With r2SCAN+rVV10, we obtain for rock-salt PbTe a volume of 34.2 Å3/atom. In experiments on it, the volume is 29.18 Å³/atom (diffraction). Calculations on orthorhombic PdGeO4 (Cmmm) with r2SCAN meta-GGA yield a volume of 10.0 Å3/atom. Calculations on orthorhombic Ba16CuZn3Ga4N16 (Imm2) with optB86b-vdW yield a volume of 22.1 Å3/atom. Calculations on orthorhombic Nb5MoB12 (Pmmm) with r2SCAN meta-GGA yield a volume of 9.2 Å3/atom. With r2SCAN+rVV10, we obtain for monoclinic RbSr10SnSb9 (Cc) a volume of 34.5 Å3/atom. Calculations on rhombohedral CaCdSeS (R3m) with HSE06+D3 yield a volume of 22.0 Å3/atom. Calculations on monoclinic TlLa2VMo2O12 (C2/c) with r2SCAN meta-GGA yield a volume of 14.7 Å3/atom. Calculations on rhombohedral SnS (R-3m) with r2SCAN+rVV10 yield a volume of 26.2 Å3/atom. When SnS (Pnma) is measured, the volume is 24.54 Å³/atom (diffraction). With r2SCAN meta-GGA, we obtain for monoclinic Pt4IrSe4 (P2_1/c) a volume of 18.7 Å3/atom. With r2SCAN+U, we obtain for orthorhombic LaMnGeO5 (Pbam) a volume of 12.2 Å3/atom. Calculations on hexagonal Sc3P2S (P6_3/mmc) with r2SCAN meta-GGA yield a volume of 18.6 Å3/atom. With r2SCAN meta-GGA, we obtain for orthorhombic Na5AgP2 (Pmn2_1) a volume of 22.8 Å3/atom. With r2SCAN+rVV10, we obtain for tetragonal H2Xe (I4/mmm) a volume of 30.8 Å3/atom. Calculations on CdBi3 (Im-3m) with r2SCAN+rVV10 yield a volume of 31.3 Å3/atom. With r2SCANh, we obtain for orthorhombic GaTh3N5 (Pnma) (NM calculation) a volume of 14.6 Å3/atom. With r2SCAN meta-GGA, we obtain for monoclinic KCaCrO4F (C2/c) a volume of 16.4 Å3/atom. Calculations on trigonal Rb12Ag3O5 (P321) with r2SCAN+rVV10 yield a volume of 27.9 Å3/atom. Calculations on Li4TaNb3O12 (R3) with r2SCAN meta-GGA yield a volume of 10.6 Å3/atom. Calculations on trigonal Ca5Tm10H4O10F16 (P-3m1) with r2SCAN meta-GGA yield a volume of 12.6 Å3/atom. Calculations on tetragonal NaBa4Be2Zr2B6O18ICl2 (P4_2nm) with r2SCAN meta-GGA yield a volume of 14.8 Å3/atom. With r2SCAN meta-GGA, we obtain for tetragonal K2NaAu2 (P4_2/mnm) a volume of 31.5 Å3/atom. Calculations on tetragonal InHfTaO6 (P4_2nm) with r2SCAN meta-GGA yield a volume of 12.4 Å3/atom. Calculations on rhombohedral GaAlGe2Si4Te2 (R3m) with r2SCAN+rVV10 yield a volume of 24.5 Å3/atom. Calculations on Zr3TiO8 (I-42m) with r2SCAN+rVV10 yield a volume of 11.0 Å3/atom. Calculations on monoclinic Lu7ThV5Re2OsB32 (Pm) with r2SCAN meta-GGA yield a volume of 9.9 Å3/atom. Calculations on rhombohedral WO3 (R-3c) with r2SCAN meta-GGA yield a volume of 13.1 Å3/atom. Experimentally, WO3 (P21/c) has a volume of 13.24 Å³/atom (diffraction). With r2SCAN meta-GGA, we obtain for trigonal SnSb4As3 (P-3m1) a volume of 28.7 Å3/atom. With r2SCAN meta-GGA, we obtain for orthorhombic Sc2ZrN2 (Immm) a volume of 14.2 Å3/atom. With r2SCAN+rVV10, we obtain for trigonal Na4Ca2N (P-3m1) a volume of 30.6 Å3/atom. Calculations on tetragonal Be2InGa3Sn2As8 (P-4) with r2SCAN meta-GGA yield a volume of 23.2 Å3/atom. Calculations on triclinic Mg2Ti3O8 (P-1) with PBE0 yield a volume of 10.5 Å3/atom. With r2SCAN+rVV10, we obtain for monoclinic LiSbO2 (P2_1/c) a volume of 14.2 Å3/atom.